DFT results

With r2SCAN+U+rVV10, we obtain for Cs3Cu2MnBr8 (space group P-3m1) a cell volume per atom of 33.4 Å3/atom. Calculations on Y8Ga3Se4S (space group R-3m) with DFT (r2SCAN) yield a cell volume per atom of 24.4 Å3/atom. Calculations on Cs2HgNpBr6 (space group Pmmn) with r2SCAN+U yield a cell volume per atom of 48.8 Å3/atom. With r2SCAN+U, we obtain for Cr3Ta8O24 (space group Imm2) a cell volume per atom of 11.7 Å3/atom. Calculations on PbMoBr6 (space group C2/m) with r2SCAN+U+rVV10 yield a cell volume per atom of 33.1 Å3/atom. Calculations on Sc3Ga2Ge3 (space group I4cm) with DFT (r2SCAN) yield a cell volume per atom of 18.2 Å3/atom. With DFT (r2SCAN), we obtain for Ti3Te3S (space group P21/m) a cell volume per atom of 22.5 Å3/atom. With DFT (r2SCAN), we obtain for Ce5Ir4 (space group Pnma) a cell volume per atom of 23.1 Å3/atom. Measurements on it find a volume of 23.27 Å³/atom (diffraction). With DFT (r2SCAN), we obtain for SrAgAu2Al (space group I-4m2) a cell volume per atom of 22.2 Å3/atom. With DFT (r2SCAN), we obtain for La3Ir2Ga2 (space group Pbcm) a cell volume per atom of 23.6 Å3/atom. With DFT (r2SCAN), we obtain for AgGaSn (space group Imm2) a cell volume per atom of 21.7 Å3/atom. With DFT (r2SCAN), we obtain for ScZr3Sn (space group P-1) a cell volume per atom of 22.9 Å3/atom. With DFT (r2SCAN), we obtain for Cs2PtF6 (space group Fm-3m) a cell volume per atom of 20.5 Å3/atom. With DFT (r2SCAN), we obtain for KWSbO6 (space group Ima2) a cell volume per atom of 15.2 Å3/atom. Calculations on Cu2AuZn (space group Pmm2) with DFT (r2SCAN) yield a cell volume per atom of 13.6 Å3/atom. With DFT (r2SCAN), we obtain for ZrRh6In5 (space group Cmmm) a cell volume per atom of 16.6 Å3/atom. With DFT (r2SCAN), we obtain for Sc3FeAl3Si2 (space group P-62m) a cell volume per atom of 16.6 Å3/atom. Calculations on Sc2Ga3 (space group Cmcm) with DFT (r2SCAN) yield a cell volume per atom of 18.3 Å3/atom. With DFT (r2SCAN), we obtain for AgPdO(PO4) (space group P-1) a cell volume per atom of 11.8 Å3/atom. With DFT (r2SCAN), we obtain for Li2Ga (space group Cmcm) a cell volume per atom of 15.3 Å3/atom. As measured, it has a volume of 15.83 Å³/atom (diffraction). With DFT (r2SCAN), we obtain for ScV5Ru6 (space group Cmmm) a cell volume per atom of 13.9 Å3/atom. With DFT (r2SCAN), we obtain for Mg2Pd5Ag (space group I4/mmm) a cell volume per atom of 15.5 Å3/atom. Calculations on LiMg2ReN4 (space group Pmn21) with DFT (r2SCAN) yield a cell volume per atom of 12.6 Å3/atom. With DFT (r2SCAN), we obtain for CaNi2Sn (space group Pmma) a cell volume per atom of 18.2 Å3/atom.